{"compound": "LaWN3", "space_group": "R3c", "method": "r²SCAN, averaged at 300 K", "mean hole mass [mₑ]": 1.42}
{"compound": "Ag3TeI", "space_group": "Cc", "method": "HSE06", "theoretical band gap [eV]": 1.3}
{"compound": "Ca5P8", "space_group": "C2/m", "method": "r2SCAN", "density [g/cm³]": 2.54, "energy above competing phases [meV/atom]": -43, "cohesive energy [eV/atom]": 3.97}
{"compound": "Tl2PbW2O8", "space_group": "R-3m", "method": "r²SCAN, of the electrons alone, at long wavelengths", "birefringence": 0.048, "refractive index": 2.050}
{"compound": "Tl2PbSe2", "space_group": "P-3m1", "method": "HSE06", "theoretical band gap [eV]": 0.1}
{"compound": "La2Th3Si3C", "space_group": "P63/mcm", "method": "r²SCAN+rVV10", "density [g/cm³]": 7.90, "cohesive energy [eV/atom]": 6.17, "states at Fermi level [per eV per atom]": 0.746}
{"compound": "IrAs2", "space_group": "Fm-3m", "method": "r2SCAN", "density [g/cm³]": 10.64, "cohesive energy [eV/atom]": 4.48, "states at Fermi level [per eV per atom]": 0.364, "experiment": "IrAs2 (P21/c): density 10.86 g/cm³ (300 K)"}
{"compound": "Li2NiF4", "space_group": "Pbam", "method": "r²SCAN+U", "remark": "the magnetic order is undecided", "largest atomic moment [μB]": 1.75, "magnetisation [T]": 0.00, "lead of parallel spins over the best other order [meV per magnetic atom]": 0.0}
{"compound": "NaAs4O6Br", "space_group": "P-31m", "method": "r2SCAN", "electronic permittivity": 3.87}
{"compound": "Hf2PbS", "space_group": "P-6m2", "method": "r2SCAN", "density [g/cm³]": 12.25, "energy above competing phases [meV/atom]": 91, "cohesive energy [eV/atom]": 5.45, "states at Fermi level [per eV per atom]": 0.36}
{"compound": "GaSn7", "space_group": "P-43m", "method": "PBEsol", "mean linear thermal expansion at 300 K in the full quasi-harmonic approximation by PBEsol [10⁻⁶/K]": 6.0, "share of the other modes' expansion at 300 K that stiffening modes cancel, by PBEsol [%]": 41}
{"compound": "RhIrAl2", "space_group": "Fm-3m", "method": "PBEsol", "formation energy [eV per atom]": -1.0}
{"compound": "SrBi2Te4", "space_group": "R-3m", "method": "r²SCAN+rVV10", "lowest optical vibration [cm⁻¹]": 27, "highest vibration at Γ, with the longitudinal shift [cm⁻¹]": 169}
{"compound": "LaGe2O5F", "space_group": "Cm", "method": "HSE06", "theoretical least direct gap [eV]": 6.13}
{"compound": "cubic Laves phase ScFe2", "system": "double counting: fixed, kelvin: 600", "method": "PBEsol+DMFT at 600 K with a fixed double counting", "magnetic ions' share of the states at the poorer edge of the gap by DMFT, taken as 0 if there is no gap or a wide band sets it [%]": 0.0}
{"compound": "LiCu2P2", "space_group": "I4/mmm", "method": "PBE", "density [g/cm³]": 4.49, "energy above competing phases [meV/atom]": -21, "cohesive energy [eV/atom]": 3.46, "states at Fermi level [per eV per atom]": 0.20}
{"compound": "SrZnSb2", "space_group": "P4/nmm", "method": "r2SCAN", "volume [Å³ per atom]": 28, "experiment": "SrZnSb2 (Pnma): volume 28.08 Å³/atom (diffraction)"}
{"compound": "CsCuO", "space_group": "Cmcm", "method": "an independent-particle absorption spectrum (r²SCAN, shifted to HSE06's gap)", "photon energy at which absorption reaches 1 per μm [eV]": 2.32, "electronic permittivity by independent particles": 3.66, "long-wave birefringence by independent particles": 0.304, "long-wave refractive index by independent particles": 1.91, "theoretical height of the onset of absorption above the band gap [eV]": 0.02}
{"compound": "Ca3Al2Ge4O14", "space_group": "P321", "method": "a learned potential, harmonic, on a structure that the potential relaxed and DFT didn't", "lowest optical phonon at Γ (negative if imaginary) by a learned potential [cm⁻¹]": 47, "highest phonon at Γ without the LO shift by a learned potential [cm⁻¹]": 930, "lowest phonon among the waves that double the cell (negative if imaginary) by a learned potential [cm⁻¹]": 71, "most imaginary phonon (negative, or 0 if there is none) by a learned potential [cm⁻¹]": 0, "top of the phonon spectrum by a learned potential [cm⁻¹]": 940, "mean phonon frequency by a learned potential [cm⁻¹]": 423}
{"compound": "NaLaTi2O6", "space_group": "R32", "method": "r2SCAN", "remark": "without LO-TO splitting", "highest zone-center phonon [cm⁻¹]": 830}
{"compound": "Lu2H5", "space_group": "R-3m", "method": "r²SCAN+rVV10", "magnetic moment [μB per atom]": 0.0}
{"compound": "LiAuSe2", "space_group": "C2/c", "method": "r²SCAN+rVV10", "volume [Å³ per atom]": 21}
{"compound": "Ta2ZnC", "space_group": "P63/mmc", "method": "PBEsol", "density [g/cm³]": 13.00, "states at Fermi level [per eV per atom]": 0.27}
{"compound": "RaSn2P2", "space_group": "P42mc", "system": "temperature: 300", "method": "r2SCAN", "lattice thermal conductivity in its best direction at 300 K by the Boltzmann equation in r2SCAN [W/(m K)]": 0.57, "lattice thermal conductivity in its worst direction at 300 K by the Boltzmann equation in r2SCAN [W/(m K)]": 0.49, "ratio of the best direction's lattice thermal conductivity to the worst's at 300 K by the Boltzmann equation in r2SCAN": 1.17, "mean lattice thermal conductivity with one isotope of each element at 300 K by the Boltzmann equation in r2SCAN [W/(m K)]": 0.55, "mean width of the phonons, as a share of their frequency, at 300 K by the Boltzmann equation in r2SCAN [%]": 3.4, "share of the lattice thermal conductivity that is tunnelling between modes at 300 K by the Boltzmann equation in r2SCAN [%]": 24}
{"compound": "TlTi2SbS4", "space_group": "R-3m", "method": "r2SCAN", "magnetic moment [μB per atom]": 0.0}
{"compound": "HfTaNb4", "space_group": "P4/mmm", "method": "r2SCAN", "density [g/cm³]": 10.84, "energy above competing phases [meV/atom]": 37, "states at Fermi level [per eV per atom]": 1.55}
{"compound": "LiMgH3", "space_group": "R3", "method": "r2SCAN", "electronic permittivity": 3.63, "lowest optical vibration at Γ [cm⁻¹]": -31, "highest vibration at Γ, with the longitudinal shift [cm⁻¹]": 1514}
{"compound": "Sc4CI4Cl", "space_group": "C2/m", "method": "r²SCAN+rVV10, from the Fermi surface", "mean plasma frequency [eV]": 1.62}
{"compound": "Li2RhPb", "space_group": "F-43m", "method": "r²SCAN, from the optical spectrum", "plasma energy of the free electrons [eV]": 6.41}
{"compound": "Na2TlBi", "space_group": "Fm-3m", "method": "r²SCAN+rVV10", "static dielectric constant": 221}
{"compound": "ErZn2Ga2", "space_group": "I4/mmm", "method": "PBEsol, at 300 K with vibrations", "volume at 300 K with vibrations by PBEsol [Å³ per atom]": 17.50}
{"compound": "NaAs4O6I", "space_group": "P6/mmm", "method": "r²SCAN+rVV10", "formation energy [eV per atom]": -1.3}